First-principles data

P substituting for Se in Ba4BiSe2 [I41/amd] (1 in 8) was studied in r²SCAN, where its a equals 10.65 Å, its length of lattice vector c equals 10.51 Å, its doped-site bond distance d_avg, averaged over the 6 nearest neighbours equals 3.203 Å and its volume change per atom equals -0.009 %. Within r²SCAN, CaYAuAg [F-43m] is found to have an a of 7.208 Å. Sc₆N₅ [C2/m] was studied in r²SCAN, where its a equals 5.536 Å, its unit cell dimension b equals 9.571 Å, its length of lattice vector c equals 5.533 Å, its ρ equals 4.086 g cm⁻³, its mean NN distance equals 2.183 Å and its conventional-cell β equals 109.6 deg. Within PBEsol, oxygen-site chlorine (2-fold site) in NaBiHf₂O₆ [C2/m] (1 in every 18 substituted) is found to have an a of 11.36 Å, a unit cell dimension b of 5.627 Å, a length of lattice vector c of 5.596 Å, an average distance from the dopant atom to the nearest neighboring atom of 2.429 Å and a volume change per atom of 0.838 %. Mn₃As [P2₁/m] was studied in r²SCAN (remark: doubtful), where its a equals 3.779 Å, its unit cell dimension b equals 3.778 Å and its length of lattice vector c equals 8.495 Å. Cl substituting for P in Pa3P4 [I-43d] (1 in 16) was studied in r²SCAN, where its a equals 8.299 Å, its doped-site bond distance d_avg, averaged over the 9 nearest neighbours equals 3.013 Å and its volume change per atom equals 0.247 %. Within r²SCAN, Pb substituting for Tl in MgTlF3 [Pm-3m] (1 in 8) is found to have an a of 4.083 Å, a doped-site bond distance d_avg, averaged over the 12 nearest neighbours of 2.820 Å and a volume change per atom of 0.177 %. Ti₄NbN₅ [Fmmm] was studied in r²SCAN (remark: doubtful: the k-mesh, or the interpolation on it, may be too coarse), where its a equals 4.278 Å and its unit cell dimension b equals 4.286 Å. Gallium-site tin (site 2 of 2) in Ga₃Al₅P₈ [Amm2] (1 in every 6 substituted) was studied in r²SCAN, where its a equals 3.884 Å, its unit cell dimension b equals 7.827 Å, its length of lattice vector c equals 21.85 Å, its doped-site bond distance d_avg, averaged over the 4 nearest neighbours equals 2.548 Å and its volume change per atom equals 1.507 %. Within r²SCAN, HfPdAgAl [F-43m] is found to have an a of 6.466 Å. Nitrogen-site sulfur in Zr₃InN₂ [P6₃/mmc] (1 in every 12 substituted) was studied in r²SCAN, where its a equals 3.285 Å, its length of lattice vector c equals 20.48 Å, its doped-site bond distance d_avg, averaged over the 6 nearest neighbours equals 2.484 Å and its volume change per atom equals 2.178 %. Sn2Si4CGe5 [R3] was studied in r²SCAN, where its a equals 6.717 Å and its length of lattice vector c equals 19.49 Å. Within PBEsol, Mn₂CoSn [F-43m] (remark: doubtful) is found to have an a of 5.918 Å, a ρ of 9.216 g cm⁻³, a mean NN distance of 2.562 Å and a closest atom–atom distance of 2.562 Å. In the lab, it shows a = 6.059 Å (polycrystal, powder XRD). Within r²SCAN, zinc-site cadmium in Zn₂Al₇ [P-31m] (1 in every 6 substituted) is found to have an a of 4.891 Å, a length of lattice vector c of 6.960 Å, a doped-site bond distance d_avg, averaged over the 12 nearest neighbours of 2.871 Å and a volume change per atom of 1.908 %. Ni substituting for Pd (next to 4 Mg and 8 Pd) in MgCoPd6 [P4/mmm] (1 in 24) was studied in PBEsol, where its a equals 3.845 Å, its length of lattice vector c equals 7.674 Å, its doped-site bond distance d_avg, averaged over the 12 nearest neighbours equals 2.722 Å and its volume change per atom equals -0.862 %. Within r2SCAN+D3(BJ), WVS₂Se₂ [P3m1] is found to have an a of 3.239 Å and a length of lattice vector c of 25.08 Å. C40 CrSi2 [P6222] was studied in r²SCAN, where its a equals 4.366 Å and its length of lattice vector c equals 6.316 Å. Measurements on it find a = 4.42 Å (γ hP9). Titanium-site scandium in TiSiC₂ [Pmc2₁] (1 in every 8 substituted) was studied in r²SCAN, where its a equals 3.262 Å, its unit cell dimension b equals 5.984 Å, its length of lattice vector c equals 4.692 Å, its doped-site bond distance d_avg, averaged over the 5 nearest neighbours equals 2.252 Å and its volume change per atom equals 0.105 %. FeTi2O5 [Cmcm] was studied in HSE06, where its a equals 3.720 Å, its unit cell dimension b equals 9.770 Å, its length of lattice vector c equals 10.10 Å, its ρ equals 4.190 g cm⁻³, its mean NN distance equals 1.882 Å and its closest atom–atom distance equals 1.802 Å. As measured, FeTi2O5 (Cmcm) has a = 3.756, b = 9.812, c = 10.093 Å (diffraction, on the paper's own axes). Within r²SCAN, Ta substituting for Sc (12-fold site) in Sc6MoAs2 [P-62m] (1 in 18) is found to have an a of 7.298 Å, a length of lattice vector c of 3.986 Å, a doped-site bond distance d_avg, averaged over the 12 nearest neighbours of 3.020 Å and a volume change per atom of -0.979 %. A (10-10) film of Cu₂Al (thickness ≈ 11 Å, indexed as {211} in the underlying cubic cell) was studied in PBEsol, where its a equals 4.108 Å, its unit cell dimension b equals 5.033 Å, its mean NN distance equals 2.459 Å and its z_max − z_min of the atomic positions equals 9.283 Å. Within PBEsol, a sheet of HfVS2Se2 is found to have an a of 3.453 Å, a unit cell dimension b of 5.995 Å and a z_max − z_min of the atomic positions of 3.091 Å. Within r²SCAN, Ga substituting for Sn in CaIrSn [P31m] (1 in 9) is found to have an a of 7.142 Å, a length of lattice vector c of 4.301 Å, a doped-site bond distance d_avg, averaged over the 12 nearest neighbours of 3.055 Å and a volume change per atom of -1.221 %. Tin-site germanium in HgSnSe [P3m1] (1 in every 9 substituted) was studied in r²SCAN, where its a equals 4.178 Å, its length of lattice vector c equals 5.621 Å, its doped-site bond distance d_avg, averaged over the 6 nearest neighbours equals 2.855 Å and its volume change per atom equals -2.620 %. Cs₂KTiF₆ [Fm-3m] was studied in PBEsol, where its a equals 9.050 Å. As measured, it has a = 9.115 Å (diffraction). Within HSE06, Zn₃SeTe₂ [Cc] is found to have an a of 7.344 Å, a unit cell dimension b of 12.72 Å, a length of lattice vector c of 7.340 Å, a ρ of 5.446 g cm⁻³, a mean NN distance of 2.539 Å and a conventional-cell β of 109.4 deg. Silver-site copper (5-fold site) in BaAg₃Sn [I4mm] (1 in every 15 substituted) was studied in r²SCAN, where its a equals 4.988 Å, its length of lattice vector c equals 10.35 Å, its doped-site bond distance d_avg, averaged over the 5 nearest neighbours equals 2.598 Å and its volume change per atom equals -1.378 %. Ba₂HfMoO₆ [Fm-3m] was studied in r²SCAN, where its a equals 8.243 Å. Within r2SCAN+rVV10, Sn₄Te₅ [P-3m1] is found to have an a of 4.346 Å and a length of lattice vector c of 17.53 Å. Within HSE06+D3, beta-SO3 [P21/c] is found to have an a of 6.157 Å, a unit cell dimension b of 4.078 Å, a length of lattice vector c of 9.094 Å and a conventional-cell β of 109.1 deg. In the lab, SO3 (P21/c) shows a = 6.2, b = 4.06, c = 9.31 Å (X-ray diffraction, on the paper's own axes). Molybdenum-site aluminum in AlB2-type MoB₂ (1 in every 8 substituted) was studied in r²SCAN, where its a equals 3.011 Å, its length of lattice vector c equals 3.317 Å, its doped-site bond distance d_avg, averaged over the 12 nearest neighbours equals 2.380 Å and its volume change per atom equals -0.613 %. TiMnRuSi [F-43m] was studied in PBEsol, where its a equals 5.837 Å.